[r2SCAN+U+rVV10] Cs3WCl8 (Cmc2_1): mean Bader basin volume (Cs) = 38.1 Å³, mean Bader basin volume (W) = 11.7 Å³, mean Bader basin volume (Cl) = 32.2 Å³
[r²SCAN] Sr3Ir3Si2 (Pnma): mean Bader charge (Sr) = 1.32 e, mean Bader charge (Ir) = -1.76 e, mean Bader charge (Si) = 0.66 e
[r2SCAN+rVV10] BaPtSb (P-6m2): states at the Fermi level per eV per atom of its element (Ba 5d) = 0.36, states at the Fermi level per eV per atom of its element (Pt 5d) = 0.53, states at the Fermi level per eV per atom of its element (Sb 5s) = 0.027, states at the Fermi level per eV per atom of its element (Sb 5p) = 0.78
[r2SCAN+U] MnNbF6 (Fm-3m): volume = 17.1 Å³/atom; vs lab value: MnNbF6 (R-3): volume 15.07 Å³/atom (4 K, diffraction)
[r2SCAN+U] CaAg2CoF6 (P2_1/c): bulk modulus = 83 GPa
[r²SCAN] Y5As2O10Br (C2/m): nearest neighbours (As–O) = 1.75 Å, nearest neighbours (Y–O) = 2.21 Å, nearest neighbours (As–Br) = 3.12 Å
[r2SCAN+rVV10 shifted to the HSE06 gap] RbBe2NpCl8 (R-3): refractive index at long wavelengths = 1.71, electronic permittivity = 2.91, refractive index at 589 nm = 1.73, birefringence at long wavelengths = 0.022, birefringence at 589 nm = 0.026, Abbe number = 48
[r²SCAN] Ca2BiSbO6 (R3): energy of formation = -2.23 eV/atom
[r2SCAN+rVV10 shifted to the HSE06 gap] PtB2S4O16 (P-1): refractive index at 589 nm (at 38° from a) = 1.64, refractive index at 589 nm (at 5° from b) = 1.66, refractive index at 589 nm (at 32° from c) = 1.69
[r2SCAN+rVV10] SrThP2S8 (P42/mbc): shear modulus = 17.1 GPa, Young's modulus = 44.1 GPa, Poisson ratio = 0.29, density = 3.57 g/cm³, hydrostatic bulk modulus = 33.5 GPa, universal anisotropy index = 0.27
[r²SCAN] Y3NiRu (Pmmn): absorption of a small sphere in water (400 to 700 nm) = 15 μm²/μm³, absorption of a small sphere in water (700 to 1350 nm) = 4.8 μm²/μm³
[r²SCAN] MgHf2Pt9 (P4/mmm): interband ε2 (3 eV) = 23, interband ε2 (5 eV) = 10
[r²SCAN] Mg2RhCu2 (R-3m): field gradient Vzz (Cu) = -2.44 ×10²¹ V/m², field gradient's asymmetry (Cu) = 0.00, quadrupole coupling size (Cu) = 13.0 MHz, highest NQR line (Cu) = 6.50 MHz
[r²SCAN] austenitic Ni2FeGa: reflectance (450 nm) = 58 %, reflectance (550 nm) = 56 %, reflectance (633 nm) = 53 %, reflectance (650 nm) = 52 %
[r²SCAN] K3GaH6 (Cmc2_1): hole mass (along c) = 1.0 m_e, hole mass (along b) = 7.9 m_e, hole mass (along a) = 12 m_e
[r2SCAN+U] KNa2PuO5 (Immm): largest spin moment within a sphere = 1.11 μB
[r2SCAN shifted to the HSE06 gap] Ca5MnP4 (Cm): refractive index at 589 nm (along c) = 3.32, refractive index at 589 nm (at 14° from b) = 3.43, refractive index at 589 nm (at 14° from a) = 3.48
[r2SCAN+rVV10] BaSbAs (Amm2): volume = 32.1 Å³/atom
[r²SCAN] PrAgSn (P6_3mc): unscreened plasma energy of free electrons = 1.58 eV, least unscreened plasma energy over polarisations = 1.09 eV, lowest plasmon = 12.39 eV, sunlight absorbed by an opaque piece = 49 %, daylight through a 10 nm film = 23 %, width of hyperbolic range = 0.00 eV
[r2SCAN+rVV10] Pb2Pt3O8 (C2/m): energy above hull = 59 meV/atom, cohesive energy = 4.51 eV/atom, density = 9.97 g/cm³, formation energy with spin-orbit coupling = -0.841 eV/atom
[r²SCAN] MnNi3 (P6_3/mmc): mean Bader basin volume (Mn) = 10.2 Å³, mean Bader basin volume (Ni) = 11.6 Å³
[r²SCAN] TiRhPt (P6_3/mmc): states at Fermi level with spin-orbit coupling = 0.63 per eV per atom, cohesive energy with spin-orbit coupling = 5.87 eV/atom
[r²SCAN] K2MgCr2O8·2H2O (P-1): elastic constant (C11) = 94.3 GPa, elastic constant (C12) = 31.3 GPa, elastic constant (C13) = 18.1 GPa, elastic constant (C22) = 80.3 GPa, elastic constant (C23) = 22.6 GPa, elastic constant (C33) = 77.4 GPa
[r²SCAN] Cu3Au7 (C2/m): reflectance (450 nm) = 46 %, reflectance (550 nm) = 60 %, reflectance (633 nm) = 71 %, reflectance (650 nm) = 74 %